Calculated properties

According to r2SCAN+rVV10, the hexagonal BaCuSi(10-12) surface (P6_3/mmc) has a surface energy of 0.80 J/m2.
Experiment gives TbMnSi (P4/nmm) an ordered moment of 8.45 μB (for Tb, 2 K, neutron powder diffraction). According to r2SCAN, tetragonal TbMnSi (P4/nmm) (remark: 4f moments left out) has a largest atomic moment of 3.60 μB, a magnetisation of 0.00 T, a size of the spin polarisation at Fermi level of 0.00 % and a lead of parallel spins over the best other order of -177 meV per magnetic atom.
At the r2SCAN level, cubic LaCu2In (Fm-3m) shows an energy of formation of -0.29 eV/atom.
At the r2SCAN+rVV10 level, Cu2ReBr6 (P21/c) shows an energy of formation of -0.37 eV/atom.
According to r2SCAN, rhombohedral Ni4Pt3 (R-3m) has a bulk modulus of 225 GPa.
In the lab, MoO3 (Pnma) shows a band gap of 3.2 eV (orthorhombic alpha-MoO3). According to r2SCAN, α-MoO3 (Pnma) has a calculated band gap of 2.36 eV.
According to r2SCAN, the triclinic Yb2Hf3O8(02-1) surface (P-1) (remark: perhaps lowered by a distortion) has a surface energy of 1.18 J/m2.
According to RPBE, the monoclinic ordered PdSn0.5Ge0.5(011) surface (P2_1/m) has an adsorption energy of C by RPBE of 4.10 eV, an adsorption energy of CH3 by RPBE of 0.50 eV and an adsorption energy of C less that of CH3 by RPBE of 3.60 eV.
According to r2SCAN+rVV10, hexagonal NaLiTlMgSbSe4 (P6_3mc) has a binding energy of a hydrogen-like donor of 0.8 meV, an orbital radius of a hydrogen-like donor of 120.1 Å and a static permittivity that screens a point charge of 79.9.
At the an optimally tuned hybrid (PBE-based, with a spin-orbit correction) level, orthorhombic RbAlTiO4 (Pna2_1) shows a calculated excess of the least direct gap over the band gap, by the optimally tuned hybrid of 0.00 eV.
At the HSE06 level, orthorhombic TiSn7O16 (Fmmm) shows a calculated band gap with spin-orbit coupling of 3.48 eV, a density of 6.65 g/cm³ and an energy above competing phases of 18 meV/atom.
According to HSE06, olivine-type Mg2SnSe4 has a calculated least direct gap of 2.37 eV.